Simulation summary

formula & space group & system & method & remark & result & experimental value \\
\hline
SrGe$_2$I$_6$ & #12 & -2% equibiaxial strain in (001) & r2SCAN meta-GGA & doubtful & directionally averaged hole effective mass (harmonic mean) 0.975 m₀ & - \\
AlTlAgCuS$_4$ & #82 & - & WC & - & directionally averaged hole effective mass (harmonic mean) 0.298 m₀ & - \\
2H-NbS$_2$ & - & +1.5% [1$\bar{1}$00] uniaxial strain & r2SCAN+D3(BJ) & - & near-Fermi-level density of states (DOS, window half-width ≈ 0.2 eV) 0.900 states/eV per atom; strain energy per atom 2.048 meV/atom; uniaxial tensile stress (negative in compression) 2.414 GPa & - \\
C15 HfW2 & Fd-3m & - & DFT (PBEsol) & - & cell volume per atom 18 Å³ per atom & volume = 18.23 Å³/atom (diffraction) \\